First-principles data

Task: estimate the LDA result for BaCu₃Si (R3m).
Answer: atomic volume 18.3 A^3/atom

Task: estimate the rev-vdW-DF2 result for ScAgW₂O₈ (I-4m2) (at 7.5 GPa).
Answer: atomic volume 13.0 A^3/atom

Task: estimate the HISS result for tetragonal silver tetraiodocadmate (I-42m) (+1.2% (100) biaxial strain).
Answer: atomic volume 39.7 A^3/atom

Task: estimate the r2SCAN50 result for Pb4SeTe3 (Cmmm).
Answer: atomic volume 32.5 A^3/atom

Q: What does r2SCAN-L give for IrPt₃ (Pmmm)?
A: The atomic volume is 15.4 A^3/atom.

Q: What does SOGGA11-X give for Mg₂HgGe (Fm-3m)?
A: The atomic volume is 20.5 A^3/atom.

Task: estimate the rMS-RPBEl result for PtPdNi2Si2 (P4mm).
Answer: atomic volume 12.6 A^3/atom

Task: estimate the GGA-PBEsol result for WAl₂ (Cmcm) (at 3 GPa).
Answer: atomic volume 14.7 A^3/atom

Task: estimate the GGA-PBEsol result for InAl₃P₃Bi (P3m1) (at 1.5 GPa).
Answer: atomic volume 23.6 A^3/atom

Q: What does r2SCAN+SOC give for MoPt₂ (Immm) (-3% uniaxial strain parallel to [010])?
A: The atomic volume is 15.0 A^3/atom.
Experimentally, unstrained MoPt2 (Immm) has a volume of 15.06 Å³/atom (diffraction).

Task: estimate the GFN1-xTB (tight binding) result for ordered In₀.₂₅Al₀.₇₅P (Amm2).
Answer: atomic volume 22.7 A^3/atom

Q: What does GGA-PBEsol give for InGaAl6N8 (P3m1)?
A: The atomic volume is 11.2 A^3/atom.

Task: estimate the GGA-PBEsol result for Mg₂HfO₄ (Fd-3m) (at 4 GPa).
Answer: atomic volume 11.0 A^3/atom

Q: What does r²SCAN give for CoHgC₄N₄Se₃S (P1)?
A: The atomic volume is 21.7 A^3/atom.

Task: estimate the PET-MAD-S 1.6 (machine-learned potential) result for CGeSi₃ (R3m).
Answer: atomic volume 16.4 A^3/atom

Task: estimate the HISS result for MnPdNi₄ (F-43m) (remark: doubtful).
Answer: atomic volume 12.5 A^3/atom